| Compound | Symmetry | Case | observed | Functional | Remark | V/N [Å³/atom] |
|---|---|---|---|---|---|---|
| La<sub>2</sub>Ga<sub>2</sub>ZnCd | P-3m1 | - | - | DFT (PBEsol) | - | 23 |
| Ca<sub>2</sub>MgPt<sub>4</sub>Ge<sub>3</sub> | P-4m2 | - | - | r2SCAN meta-GGA | - | 19 |
| PdS<sub>6</sub>Br<sub>2</sub> | P-1 | +0.5% uniaxial deformation along [001] | - | r²SCAN+rVV10 | - | 24 |
| YZnGa<sub>2</sub> | P4/nmm | - | - | DFT (PBEsol) | - | 19 |
| C<sub>18</sub>Br<sub>2</sub>F<sub>10</sub>N<sub>2</sub>S<sub>2</sub> | P2<sub>1</sub>/c | - | volume = 14.10 Å³/atom (110 K, diffraction) | rVV10 | - | 14 |
| LaSO | Cmce | -3.6% biaxial strain in the (010) plane | unstrained LaSO (Cmce): volume = 19.43 Å³/atom (diffraction) | DFT (PBEsol) | - | 18 |
| Ag<sub>2</sub>AuSn | P3m1 | - | - | PET-OMat-S (machine-learned potential) | - | 20 |
| CBrN | P4/nmm | pressurized to 0.5 GPa | - | r²SCAN+D3(BJ) | - | 21 |
| body-centered cubic Nb | - | - | volume = 17.98 Å³/atom (diffraction) | ADP (force field) | - | 18 |
| Pb<sub>5</sub>CdSe<sub>3</sub>Te<sub>3</sub> | P3m1 | - | - | DFT (PBEsol) | - | 30 |
| FeCu | P4/mmm | - | - | r²SCAN-L | - | 12 |
| ZrV<sub>2</sub>C | Cmcm | (010) plane strained biaxially by +1.2% | - | DFT (PBEsol) | - | 13 |
| Ni2AgCu2Al5 | C2/m | +2.4% biaxial strain in the (010) plane | - | r2SCAN meta-GGA | - | 14 |
| Ca<sub>2</sub>H<sub>3</sub>Br | P-3m1 | - | - | HSE06 hybrid DFT | - | 15 |
| Ti<sub>4</sub>PtNiAl<sub>6</sub> | Imm2 | - | - | HISS | - | 15 |
| UNi4Al | F-43m | - | - | HSE06 hybrid DFT | - | 13 |
| 4H-Ag | P6<sub>3</sub>/mmc | +2% uniaxial deformation along [11-20] | unstrained Ag (P63/mmc): volume = 18.04 Å³/atom (diffraction) | SCAN | - | 17 |
| Hf<sub>2</sub>GaN | R3m | - | - | r2SCAN meta-GGA | - | 15 |
| AlB2-type NbB<sub>2</sub> | P6/mmm | (10-10) plane strained biaxially by +1.2% | - | DFT (PBEsol) | - | 9 |
| NbMn<sub>3</sub>Te<sub>4</sub> | P-43m | - | - | DFT (PBEsol) | - | 27 |
| Zr<sub>2</sub>CoGe | P2<sub>1</sub>/m | - | - | vdW-DF3-opt2 | - | 18 |
| PtAl<sub>5</sub> | P-3m1 | - | - | EAM (force field) | doubtful: it relaxed to a cell whose proportions differ from the given one's by over 8% | 16 |
| CaSbTe2F | P4/nmm | - | - | PET-MAD-S 1.6+D3(BJ) (machine-learned potential) | - | 26 |
| Pt<sub>6</sub>In | R-3 | - | - | HSE06 hybrid DFT | - | 16 |
| Sc<sub>2</sub>VAsO<sub>8</sub> | Amm2 | (001) plane strained biaxially by +1.5% | - | r2SCAN meta-GGA | - | 13 |
| CdI2-type SiS2 | P-3m1 | - | SiS2 (I-42d): volume = 21.34 Å³/atom (diffraction) | DFT-LDA | - | 17 |
| Sn<sub>7</sub>Ge<sub>4</sub>Pb | P3m1 | - | - | DFT (PBEsol) | - | 31 |
| C<sub>6</sub>H<sub>6</sub>B<sub>2</sub>F<sub>2</sub>O<sub>4</sub> | P-1 | - | volume = 9.34 Å³/atom (100 K, diffraction) | r²SCAN+D3(BJ) | - | 9 |
| HgSe | R3m | - | HgSe (F-43m): volume = 27.98 Å³/atom (diffraction) | SevenNet-0 (machine-learned potential) | - | 31 |
| Mn<sub>4</sub>Co<sub>8</sub>ZnIn<sub>3</sub> | Pm-3m | (110) plane strained biaxially by +1% | - | PET-OMat-S (machine-learned potential) | - | 13 |
| TiV4Mo | Cmmm | - | - | r2SCAN meta-GGA | - | 14 |
| Pt<sub>2</sub>Ni<sub>3</sub>Pb<sub>4</sub> | P3m1 | pressurized to 6 GPa | - | DFT (PBEsol) | - | 18 |